Calculated properties

PBEsol gives Sc₂PBi [P6₃/mmc, No. 194] (at 1.5 GPa) a calculated band gap of 0.00 eV. r2SCAN predicts that SnHf2SiO8 [Immm] has an E_form of -3.05 eV atom⁻¹. HSE06 predicts that Mo2TiS3Se3 [R3] has a calculated band gap of 0.00 eV. PBEsol predicts that Zr₆PtPd [Pm-3, No. 200] has a room-temperature resistivity of 71.9 uOhm cm. LDA predicts that TiZr₃SSe₇ [P3m1, No. 156] (+0.5% biaxial strain in the (0001) plane) has an average volume per atom of 22.6 Å3/atom. PET-OMAD-S (machine-learned potential) predicts that TaMo₂Ga [P4/mmm, No. 123] has an average volume per atom of 15.6 Å3/atom. PBEsol predicts that Pt₄InGa₃Ge₄ [P-43m, No. 215] has an E_form of -0.47 eV atom⁻¹. HSE06 gives B₂NP [P3m1, No. 156] (at 16 GPa) a calculated minimum vertical band gap of 2.013 eV. r2SCAN predicts that Rb₂YScSe₄ [P2/m, No. 10] has a lattice parameter along the a axis of 7.145 Å, a unit cell dimension b of 4.126 Å, a unit cell dimension c of 8.270 Å, a density of 4.415 g cm⁻³, an average nearest-neighbor distance of 2.945 Å and a β (conventional cell) of 106.7 degrees. r2SCAN gives SrCaSb [I4/mmm, No. 139] (at 8 GPa) (remark: without LO-TO splitting) a highest-frequency Γ mode without LO–TO splitting of 246 cm-1. HSE06 predicts that TiMnRu₂ [P4/mmm, No. 123] has an E_form of -0.54 eV atom⁻¹. r2SCAN predicts that MnPd₂PtO₆ [Cmmm, No. 65] has a density of 8.260 g cm⁻³, an average nearest-neighbor distance of 2.006 Å, a lattice parameter along the a axis of 7.130 Å, a unit cell dimension b of 9.927 Å, a unit cell dimension c of 3.175 Å and a mean Pt–neighbor distance (4 nearest neighbors) of 1.947 Å. HSE06 gives Ba₂ZnO₂BrCl [Cm, No. 8] a density of 4.726 g cm⁻³, an average nearest-neighbor distance of 2.438 Å, a lattice parameter along the a axis of 11.76 Å, a unit cell dimension b of 4.216 Å, a unit cell dimension c of 8.071 Å and a β (conventional cell) of 121.1 degrees. r2SCAN gives WP₄ [C2/c, No. 15] an average volume per atom of 16.3 Å3/atom. r2SCAN+SOC gives HgSnBiSb [I2₁2₁2₁, No. 24] an electronic density of states near the Fermi level (within about 0.2 eV) of 0.107 states/eV per atom. PET-OMAD-S (machine-learned potential) predicts that TaSi₅C₆ [P3m1, No. 156] has an E_form of -0.14 eV atom⁻¹. LDA predicts that Sc₄SeS₅ [Pm, No. 6] (remark: doubtful: it includes the strain energy of another functional's geometry) has a formation energy referenced to the P21/m phases of Sc₂Se₃ and Sc₂S₃ of 1.855 meV atom⁻¹. HLE16 predicts that Ba₂CaB₂Te₂Se₄ [P-1, No. 2] has an orientationally averaged effective hole mass (harmonic average) of 0.756 m_0. PBEsol gives TiHfCN [P4mm, No. 99] a room-temperature resistivity of 20.3 uOhm cm. vdW-DF3-opt1 gives zinc-blende BeTe (+1.2% biaxial strain in the (110) plane) an average volume per atom of 22.7 Å3/atom. r2SCAN predicts that Ag₂SnSeSTe [Cc, No. 9] has a density of 5.571 g cm⁻³, an average nearest-neighbor distance of 2.532 Å, a lattice parameter along the a axis of 12.66 Å, a unit cell dimension b of 7.495 Å, a unit cell dimension c of 7.201 Å and a β (conventional cell) of 90.55 degrees. HSE06 gives HfPt₂Ag [I4/mmm, No. 139] a compression modulus of 202 GPa. MACE-MPA-0 (machine-learned potential) predicts that Ti₂Ru [P-3m1, No. 164] has a softest optical mode frequency at q = 0 (negative if unstable) of 156.4 cm-1. HSE06 gives AgIn₃Ga₂S₄Se₄ [P-4, No. 81] an average volume per atom of 26.1 Å3/atom. r2SCAN gives Mg₄Zn₄Se₃S₅ [P1, No. 1] an average volume per atom of 22.3 Å3/atom. As measured, unstrained SiC (F-43m) has a volume of 10.35 Å³/atom (diffraction). AM05 predicts that 3C-SiC (+1% biaxial strain in the (110) plane) has an average volume per atom of 10.5 Å3/atom. PET-OMat-S (machine-learned potential) predicts that Ni₂Ge [P6₃/mmc, No. 194] (-2% biaxial strain in the (0001) plane) has an average volume per atom of 11.6 Å3/atom. PET-OMAD-S (machine-learned potential) predicts that InCu₂Sn₄ [R-3m, No. 166] (+1% biaxial strain in the (11-20) plane) has an average volume per atom of 22.6 Å3/atom. PBEsol+SOC predicts that BaSrCaFeO₅ [Imm2, No. 44] (at 8 GPa) (remark: doubtful) has a total magnetic moment per atom of 0.25 μ_B/atom. r2SCAN predicts that VMo3N4 [P-6m2] (+1.2% shear strain between [0001] and [1-100]) has a room-temperature resistivity of 29.6 uOhm cm. MS2 predicts that TaTiSi4 [Cm] has an electronic density of states near the Fermi level (within about 0.2 eV) of 0.416 states/eV per atom. AM05 predicts that Sr₂ZnPAs [Cmc2₁, No. 36] has a calculated band gap of 0.51 eV.